DFT results

anduoite (RuAs2) | r2SCAN | elastic Debye temperature θD 488.7 K
ordered Hf0.75Ti0.25N (space group #65) | r2SCAN+D3(BJ)-ATM | elastic Debye temperature θD 564.8 K
Pb2Pd (space group #139) | vdW-DF-C09 | elastic Debye temperature θD 120.9 K [observed: Pb2Pd (I4/mcm): Debye temperature 152 K (calorimetric, low-temperature specific heat)]
NbMoAl6 (space group #65) | r2SCAN | elastic Debye temperature θD 613.0 K
Rb3Cl2Br (space group #164) | PBE | elastic Debye temperature θD 152.2 K
YGaN2 (space group #166) | PBEsol | elastic Debye temperature θD 389.2 K
wurtzite GaN (space group #186) | PBE | elastic Debye temperature θD 609.8 K [observed: Debye temperature 600 K (wurtzite)]
ordered PbHf0.5Ti0.5O3 (space group #99) | r2SCAN | elastic Debye temperature θD 331.8 K
LuScSi2O7 (space group #15), ordered, space group C2, 33% unlike pairs | SevenNet-0 (machine-learned potential) | elastic Debye temperature θD 530.5 K
4H-Ge | r2SCAN | elastic Debye temperature θD 374.6 K [observed: Ge (Fd-3m): Debye temperature 360 K (approximate value)]
wurtzite InP | PBEsol+D3(BJ) | elastic Debye temperature θD 290.9 K [observed: InP (zincblende, F-43m): Debye temperature 321 K (300 K)]
CrSi2 (space group #139) | PBEsol | elastic Debye temperature θD 858.3 K [observed: CrSi2 (P6222): Debye temperature 793 K (single crystal, from elastic constants, from the single-crystal elastic constants of Nakamura)]
ScNbO4 (space group #4), using the YNbO4 cell parameters | PBEsol | elastic Debye temperature θD 525.7 K
Co (space group Fm-3m) | RPBE | elastic Debye temperature θD 484.6 K [observed: Debye temperature 410 K (cubic)]
CuAu-ordered Ga2PAs (space group P-4m2) | LDA | elastic Debye temperature θD 380.3 K
Lu2Si2O7 (space group #11) | PBEsol | elastic Debye temperature θD 464.2 K